DFT results

compound	symmetry	theory	volume [Å³/atom]	experimental value
monoclinic CoNb4S4	C2/m	r2SCAN	20	-
monoclinic Li4Ca3Si2N6	C2/m	r2SCAN	11	-
tetragonal ZnIn2GeN4	I-4	r2SCAN	13	-
C40 WAl2	-	r2SCAN	15	-
tetragonal Mo2Si	P4/nmm	PBEsol	14	-
monoclinic CaMgAuI5	C2/m	r2SCANh	40	-
cubic La2O3	-	HSE06	18	volume 18.62 Å³/atom (diffraction)
triclinic PtGeSbS4Cl3	P-1	r2SCAN+rVV10	24	-
tetragonal Zn2PCl	P41212	HSE06	24	-
monoclinic Bi3Se2S2	C2/m	r2SCAN+rVV10	29	-
hexagonal Mo3Ge2N2	P-6m2	r2SCAN	13	-
monoclinic V2Mo3Te10	C2/m	vdW-DF-cx	24	-
hexagonal MgTaN2	P63/mmc	r2SCAN	10	-
tetragonal TaPd3Pt4	I4/mmm	r2SCAN	15	-
HgSO4	Pmn21	HSE06	13	volume 12.65 Å³/atom (diffraction)
InAlN2	Cm	r2SCAN+rVV10	13	-
tetragonal UBC	I41/amd	r2SCAN	12	-
triclinic Ba16AcSn15O47F	P1	B3LYP	15	-
rhombohedral BaCu3	R3m	r2SCAN	23	-
LiHf2ZrOs2Ir3Al2Si	Imm2	r2SCAN	15	-
trigonal Ti2Os3Si	P-3m1	r2SCAN	14	-
monoclinic CuRh2Te4	C2/m	r2SCAN+rVV10	22	-
monoclinic BaLaBeO3F	C2/m	r2SCAN+rVV10	14	-
orthorhombic Mg3Se2S	Immm	r2SCAN+rVV10	19	-